DFT results

Task: estimate the r²SCAN result for SrGeH6 (R-3m).
Answer: hole mass (harmonic mean over directions) 0.612 m_e, shear modulus (Hill average) 24.61 GPa, Young's modulus (Hill average) 61.79 GPa, elastic constant C11 77.53 GPa and elastic constant C12 21.23 GPa

Task: estimate the LDA result for CaInAsSe (R3m) (remark: doubtful: the gap is so narrow that the bands may be inverted).
Answer: hole mass (harmonic mean over directions) 0.175 m_e

Task: estimate the r²SCAN result for sodium lithium zinc oxide (NaLiZnO2) (P3m1) (uniaxial strain ε = -3.6% along [0001]).
Answer: hole mass (harmonic mean over directions) 1.091 m_e, energy relative to the unstrained cell 4.690 meV/atom and uniaxial stress, positive in tension -3.857 GPa

Task: estimate the HSE06+D3(BJ) result for C12H16CdN2S8 (C2/m) ((010) in-plane biaxial strain of +1.6%, no out-of-plane cell relaxation) (remark: doubtful).
Answer: hole mass (harmonic mean over directions) 3.027 m_e

Task: estimate the r²SCAN result for niobium molybdenum oxide (Nb2MoO8) (Cmm2) (in the V2MoO8 lattice).
Answer: hole mass (harmonic mean over directions) 2.213 m_e and median energy of the optical transitions 6.600 eV

Q: What does LDA give for cubic spinel ZnGa2O4?
A: The hole mass (harmonic mean over directions) is 1.619 m_e.

Q: What does rSCAN give for cesium tantalum oxide (Cs3TaO4) (I-42m)?
A: The hole mass (harmonic mean over directions) is 2.606 m_e.

Task: estimate the rSCAN result for Cs3Cl2Br (P-6m2) (uniaxial strain ε = -0.8% along [0001]) (remark: doubtful).
Answer: hole mass (harmonic mean over directions) 4.468 m_e

Task: estimate the LDA result for magnesium lutetium bismuth oxide (Mg2LuBiO6) (R3).
Answer: hole mass (harmonic mean over directions) 2.889 m_e

Task: estimate the r²SCAN result for YZrSbO6 (P-31m) (remark: doubtful).
Answer: hole mass (harmonic mean over directions) 2.489 m_e

Task: estimate the r²SCAN result for RbMgSb (P4/nmm).
Answer: hole mass (harmonic mean over directions) 0.529 m_e, shear modulus (Hill average) 13.90 GPa, Young's modulus (Hill average) 34.60 GPa, elastic constant C11 54.26 GPa and elastic constant C12 7.41 GPa

Task: estimate the r2SCAN+rVV10 result for strontium tin sulfide (SrSnS2) (Amm2).
Answer: hole mass (harmonic mean over directions) 0.239 m_e

Task: estimate the r²SCAN result for strontium gold oxide (SrAuO2) (C2/m) (uniaxial ε_[010] = -1.5%, ε⊥ = 0) (remark: doubtful).
Answer: hole mass (harmonic mean over directions) 1.417 m_e

Task: estimate the r²SCAN result for SiO2 (P6_322) (uniaxial strain ε = -1.6% along [11-20]) (remark: doubtful: two programs disagree under PBEsol).
Answer: hole mass (harmonic mean over directions) 1.691 m_e and uniaxial stress, positive in tension -1.024 GPa

Q: What does r²SCAN give for Ba9Te2SeC9 (P-62m)?
A: The hole mass (harmonic mean over directions) is 1.651 m_e.

Q: What does vdW-DF-cx give for hafnium tin sulfide (HfSn2S6) (C2/m)?
A: The hole mass (harmonic mean over directions) is 0.670 m_e.

Task: estimate the TPSS result for Na2O8IBr (I-4m2).
Answer: hole mass (harmonic mean over directions) 3.180 m_e

Task: estimate the rev-vdW-DF2 result for SO2 (Aea2).
Answer: hole mass (harmonic mean over directions) 1.960 m_e, shear modulus (Hill average) 5.46 GPa, Young's modulus (Hill average) 13.89 GPa and Poisson's ratio (Hill average) 0.272

Task: estimate the HISS result for ZnCoC4N4Se4 (I-4).
Answer: hole mass (harmonic mean over directions) 2.618 m_e and largest spin moment on one atom 2.535 μB

Task: estimate the PBEsol result for the V-Co-Bi compound V4Co5Bi5 (I-4) (in the V4Co5Sb5 lattice).
Answer: hole mass (harmonic mean over directions) 1.697 m_e

Task: estimate the GFN1-xTB (tight binding) result for tungsten selenide (WSe2) (P-6m2) (remark: doubtful: it relaxed to a cell whose proportions differ from the given one's by over 8%).
Answer: hole mass (harmonic mean over directions) 0.916 m_e
Experimentally, WSe2 (1H monolayer, P63/mmc) has a hole mass of 0.42 m_e (monolayer, doped, scanning SET compressibility).

Task: estimate the LDA result for C13H6F3I2N (P2_12_12_1) (P = 2 GPa).
Answer: hole mass (harmonic mean over directions) 1.307 m_e

Task: estimate the LDA result for C6H6I2N2O (P-1) (remark: doubtful).
Answer: hole mass (harmonic mean over directions) 4.118 m_e

Task: estimate the r²SCAN result for Cd4Zn4Se7Te (Pmm2) (under +3% shear between [001] and [100]).
Answer: hole mass (harmonic mean over directions) 0.274 m_e, energy relative to the unstrained cell 2.072 meV/atom and shear stress 0.834 GPa

Task: estimate the r²SCAN result for Zn4Be3S6Se (R3m).
Answer: hole mass (harmonic mean over directions) 0.557 m_e

Q: What does r²SCAN give for Sr3AsClBr2 (P4/mmm) (-0.5% biaxial strain parallel to (001))?
A: The hole mass (harmonic mean over directions) is 0.419 m_e, the energy relative to the unstrained cell is 0.603 meV/atom and the mean in-plane stress, positive in tension is -0.469 GPa.

Q: What does r²SCAN give for nickel tin chloride (NiSnCl6) (R-3) (remark: doubtful)?
A: The hole mass (harmonic mean over directions) is 4.695 m_e.

Task: estimate the TASK result for CaMgLa2O5 (Immm).
Answer: hole mass (harmonic mean over directions) 1.350 m_e

Q: What does BLYP+D3 give for C6H12Se2 (P-1) (remark: doubtful)?
A: The hole mass (harmonic mean over directions) is 4.275 m_e.

Q: What does LDA give for GeSi13 (Cm)?
A: The hole mass (harmonic mean over directions) is 0.211 m_e.

Q: What does PBEsol give for CdZn4S2Se3 (R3m) (+1.2% biaxial strain parallel to (0001))?
A: The hole mass (harmonic mean over directions) is 0.255 m_e, the energy relative to the unstrained cell is 2.161 meV/atom and the mean in-plane stress, positive in tension is 1.444 GPa.

Task: estimate the PBEsol result for mercury selenide (HgSe) (P3_221) (uniaxial strain ε = +1.6% along [1-100]) (remark: doubtful: two programs disagree under PBEsol).
Answer: hole mass (harmonic mean over directions) 2.650 m_e
Experimentally, unstrained HgSe (zinc blende, F-43m) has a hole mass of 0.78 m_e (single value).